AuBiCl4 [Cmmm] | r2SCAN+D3(BJ) | volume per atom: 28.5 Å³ per atom
Ba3Sn2TiO9 [P4/mmm, No. 123], -1.6% equibiaxial strain in (100) | r2SCAN meta-GGA | volume per atom: 13.4 Å³ per atom
ZnAl2GeO6 [P-6m2, No. 187] | r2SCAN meta-GGA | volume per atom: 10.4 Å³ per atom
ScGa2AlN4 [P-42m, No. 111] | DFT (PBE) | volume per atom: 12.2 Å³ per atom
CsBrF [I4/mmm, No. 139] | DFT (PBE) | volume per atom: 30.5 Å³ per atom
MoGeC2 [P63mc, No. 186], at a pressure of 6 GPa | DFT (PBE) | volume per atom: 12.3 Å³ per atom
InGa5N3Sb3 [Cm, No. 8] | DFT-LDA | volume per atom: 19.3 Å³ per atom
RuNbN2 [I41/amd, No. 141] | MACE-MPA-0 (machine-learned potential) | volume per atom: 10.2 Å³ per atom
manganese(II) titanate [R3c, No. 161], +1.5% equibiaxial strain in (0001) | r2SCAN meta-GGA | volume per atom: 10.9 Å³ per atom [experimental value: unstrained MnTiO3 (R-3): volume = 10.89 Å³/atom (diffraction)]
NbTi2VO8 [Cm, No. 8] | r2SCAN meta-GGA | volume per atom: 12.4 Å³ per atom
LaAlO3 [Imma] | DFT (PBE) | volume per atom: 11.1 Å³ per atom [experimental value: LaAlO3 (Pm-3m): volume = 11.08 Å³/atom (diffraction)]
ordered HgSe0.5Te0.5 [P3m1, No. 156] | RPBE | volume per atom: 35.5 Å³ per atom
ordered Cd0.5Hg0.5Te [P-4m2, No. 115] | PET-MAD-S 1.6 (machine-learned potential) | volume per atom: 35.3 Å³ per atom
SnSi3 [P-4m2], +3% biaxial strain in the (001) plane | GFN1-xTB (tight binding) | volume per atom: 24.7 Å³ per atom
ZrTaC2 [R-3m, No. 166] | DFT (PBEsol) | volume per atom: 11.7 Å³ per atom
cuprite (dicopper oxide) | DFT (PBE) | volume per atom: 13.2 Å³ per atom [experimental value: volume = 12.97 Å³/atom (diffraction)]